First-principles data

At the PET-OMat-S (machine-learned potential) level, B$_2$GaO$_6$Sr [R$\bar{3}$] (+0.5% (0001) biaxial strain) shows a lowest Γ-point phonon frequency excluding acoustic modes (imaginary reported as negative) of 115.8 1/cm. At the MACE-MPA-0 (machine-learned potential) level, Al$_4$GeIr$_5$ [P4/mmm] shows a lowest Γ-point phonon frequency excluding acoustic modes (imaginary reported as negative) of 20.42 1/cm. At the HSE06 level, Pt$_5$SiSn [P4/mmm] shows a DOS near E$_F$ (about ±0.2 eV) of 0.114 states/eV per atom. At the PBEsol level, barium hexafluoridoplatinate(IV) [R$\bar{3}$m] shows a single-crystal elastic constant C33 of 117.9 GPa, a single-crystal elastic constant C44 of 20.85 GPa, a Poisson's ratio (Hill) of 0.316, a longitudinal wave speed c$_L$ in a polycrystal of 3.626 km/s, a polycrystalline transverse sound velocity of 1.879 km/s and a Debye temperature derived from elastic moduli of 256.6 K. At the PBEsol level, rock-salt barium monotelluride [Fm$\bar{3}$m] shows a cell volume per atom of 41.8 A^3/atom. Measurements on it find a volume of 42.62 Å³/atom (diffraction). According to PBEsol+DMFT, FeNiS$_2$ [P$\bar{4}$m2] has a largest paramagnetic-state d-shell local moment at long times of 1.438 Bohr magnetons, a maximum equal-time d-shell moment of 2.280 Bohr magnetons and a quasiparticle mass renormalization of 2.365. At the r2SCAN0 level, ordered In$_{0.75}$Al$_{0.25}$P$_{0.75}$Sb$_{0.25}$ [Pmm2] shows a theoretical energy band gap of 2.15 eV. At the HSE06 level, F$_6$GaNaSn [P3] (lattice fixed to that of InSnGaF$_6$) shows a theoretical min. direct gap of 5.704 eV. According to TASK, HNa$_2$PS$_4$ [P1] has an electron effective mass of 1.09 m_e. According to PET-OMat-S (machine-learned potential), AgBr$_4$Cu$_2$ [I$\bar{4}$] (lattice fixed to that of AgCu$_2$I$_4$) has a lowest Γ-point phonon frequency excluding acoustic modes (imaginary reported as negative) of 37.11 1/cm. At the PBEsol+D3(BJ) level, Mg$_3$O$_2$Se [Immm] (remark: without LO-TO splitting) shows a highest-frequency Γ mode without LO–TO splitting of 440 1/cm. At the rVV10 level, ordered In$_{0.5}$Al$_{0.5}$Cl$_3$ [C2] (+0.5% (001) biaxial strain) shows a lowest Γ-point phonon frequency excluding acoustic modes (imaginary reported as negative) of 75.91 1/cm.